Computed values

Mo4SSe3Te4 (space group P3m1) by PBE+D3(BJ) => volume per atom 21.4 Å3/atom
rhombohedral Pb2Si3C5 (space group R3m) by GGA-PBE => hole effective mass (harmonic mean over directions) 0.437 m0
tetragonal perovskite LaLiTi2O6 by MACE-MPA-0 (machine-learned potential) => volume per atom 11.9 Å3/atom
WNbAl6 (space group C2/m) by GGA-PBEsol => volumetric mass density 5.967 g/cm^3, ⟨dNN⟩ 2.683 Å, a 9.210 Å, unit cell dimension b 3.859 Å, cell parameter along the c axis 7.526 Å, β (conventional cell) 114.1 degrees
monoclinic La2TaAsO8 (space group Cm), -2% biaxial strain in the (001) plane by GGA-PBE => ΔE vs. the undeformed cell 3.591 meV atom⁻¹, mean in-plane stress (negative in compression) -2.213 GPa
cubic As2Sn2O7 (space group Fd-3m) by MACE-MPA-0 (machine-learned potential) (remark: without LO-TO splitting) => highest-frequency Γ mode without LO–TO splitting 732 1/cm
α-Ti3C2Si by PET-OMAD-S (machine-learned potential) => volume per atom 11.7 Å3/atom [measured: volume 11.89 Å³/atom (diffraction)]
monoclinic KFeSe2 (space group C2/c), +1.5% biaxial strain in the (001) plane by GGA-PBE (remark: not the ground state) => volume per atom 28.4 Å3/atom
rhombohedral BeMg3S3Se (space group R3m) by GGA-PBEsol => formation energy -1.18 eV per atom
GaN, freestanding sheet by GGA-PBE => EA 3.13 eV
rhombohedral Bi2FeAlO6 (space group R3), +2.25% shear strain between [1-100] and [0001] by GGA-PBEsol => ⟨dNN⟩ 1.991 Å, smallest first-neighbour distance of iron 1.941 Å, maximum distance from Fe to its first-shell neighbors 2.187 Å
baddeleyite-type HfO2, -3% uniaxial strain along [001] by PET-MAD-S 1.6 (machine-learned potential) => ΔE vs. the undeformed cell 6.721 meV atom⁻¹, uniaxial stress σ (positive in tension) -5.669 GPa
monoclinic Sr5Re5Si6 (space group Cm) by GGA-PBEsol => formation energy 0.11 eV per atom
hexagonal Hf3Al3C5 (space group P6_3/mmc) by PET-OMAD-S (machine-learned potential) => volume per atom 11.7 Å3/atom
Hf2ZrSiO8 (space group Cmm2) by GGA-PBE => hole effective mass (harmonic mean over directions) 2.265 m0
C, freestanding sheet, +1% uniaxial strain in its plane, at right angles to a shortest lattice vector by LDA (remark: doubtful: the k-mesh, or the interpolation on it, may be too coarse; without LO-TO splitting) => highest-frequency Γ mode without LO–TO splitting 1600 1/cm